Simulation summary

| Formula | Space group | Case | measured | Method | Remark | Result |
|---|---|---|---|---|---|---|
| Ca3Ti2O7 | I4/mmm, #139 | - | Ca3Ti2O7 (Cmc21): band gap = 3.94 eV (single crystal, 300 K, optical absorption) | DFT-HSE06 | - | calculated smallest valence-to-conduction band gap at the same k-point 3.852 eV |
| Pb2SiTeSe3 | P2_1/m, #11 | on the lattice of Ba2SiTeSe3 | - | DFT-HSE06 | - | calculated smallest valence-to-conduction band gap at the same k-point 1.608 eV |
| Lu2OS2 | P2_1/c, #14 | at 10 GPa | - | DFT-HSE06 | - | calculated smallest valence-to-conduction band gap at the same k-point 3.634 eV |
| C4H12Si | Pnma, #62 | at 8 GPa | - | rMGGAC | - | calculated smallest valence-to-conduction band gap at the same k-point 7.480 eV |
| C3H12GaN | R3m, #160 | at 8 GPa | - | rVV10 | - | calculated smallest valence-to-conduction band gap at the same k-point 5.386 eV |
| Ge2ZrSnO6 | P4/mmm, #123 | - | - | DFT-r2SCAN | - | calculated smallest valence-to-conduction band gap at the same k-point 1.932 eV |
| SnMg2S3 | P3m1, #156 | - | - | DFT-HSE06 | - | calculated smallest valence-to-conduction band gap at the same k-point 1.836 eV |
| Cd5ZnSSe5 | P3m1, #156 | -3% biaxial strain in the (0001) plane | - | TM | - | calculated smallest valence-to-conduction band gap at the same k-point 0.666 eV |
| Ga4Al3P6As | R3m, #160 | +0.5% biaxial strain in the (10-10) plane | - | DFT-HSE06 | - | calculated smallest valence-to-conduction band gap at the same k-point 2.479 eV |
| rhombohedral Se | R-3 | at 4.5 GPa | Se (P3221) at ambient pressure: smallest direct gap = 1.95 eV (at an unstated temperature) | HSE06+D3 | doubtful: two programs disagree under rev-vdW-DF2 | calculated smallest valence-to-conduction band gap at the same k-point 1.925 eV |
| In4PAsSb2 | Aem2, #39 | at 0.5 GPa | - | r2SCANh | - | calculated smallest valence-to-conduction band gap at the same k-point 0.544 eV |
| SrSiF6 | R-3, #148 | - | - | sX-LDA | - | calculated smallest valence-to-conduction band gap at the same k-point 10.26 eV; median optical transition energy 20.57 eV |